Simulation summary

| Formula | Method | Result | expt. |
|---|---|---|---|
| YGG (yttrium gallium garnet) | HSE06+D3 | lattice parameter a 12.188 Å | a = 12.273 Å |
| perovskite neodymium scandate | BLYP | lattice parameter a 5.892 Å; unit-cell edge length b 8.165 Å; lattice constant c 5.657 Å | a = 5.776, b = 8.003, c = 5.576 Å (orthorhombic perovskite, Pnma setting, powder X-ray diffraction, on the paper's own axes) |